Computed values

Compound; Symmetry; Case; Method; Cell volume per atom [A^3/atom]; measured
monoclinic BaMnSi2O6; P2_1, No. 4; -; r2SCAN+U; 13.8; -
monoclinic La2CoAlO6; P2_1/c, No. 14; -; r2SCAN+U; 11.0; -
monoclinic Tl2Hg3S4; C2/c, No. 15; -; r²SCAN; 26.9; volume = 25.07 Å³/atom (293 K, diffraction)
Li9BN4; C2/m; -; HSE; 9.5; -
tetragonal Cs6Fe2Cl7F5; P4/mmm, No. 123; -; r2SCAN+U+rVV10; 26.0; -
MgAu2Pb; P63/mmc; -; r²SCAN; 21.5; -
cubic Cs2TlCuF6; Fm-3m, No. 225; -; HSE06+D3; 18.4; -
cubic NaUSn6; Fm-3m, No. 225; -; GGA-PBE; 25.5; -
L12 MgPt3; -; -; r²SCAN; 15.2; MgPt3 (P4/mmm): volume = 14.00 Å³/atom (diffraction)
monoclinic Tl2CdBr4; P2_1, No. 4; -; r2SCAN+rVV10; 34.0; -
Ra4Cu3TeO12; R-3m; -; r²SCAN; 14.2; -
vacancy-ordered double perovskite dipotassium hexaiodoplatinate; Fm-3m, No. 225; -; r2SCAN+rVV10; 38.0; K2PtI6 (P4/mnc): volume = 37.90 Å³/atom (diffraction)
rhombohedral TlO; R-3m, No. 166; -; r²SCAN; 16.6; -
Na2Pb3; P4132; no spin; r²SCAN; 28.7; -
Eu2GeS4; P21; -; r²SCAN; 25.8; Eu2GeS4 (P21/m): volume = 24.56 Å³/atom (diffraction)
trigonal nickel(II) metavanadate; P-3, No. 147; -; r²SCAN; 9.9; NiV2O6 (P-1): volume = 10.88 Å³/atom (diffraction)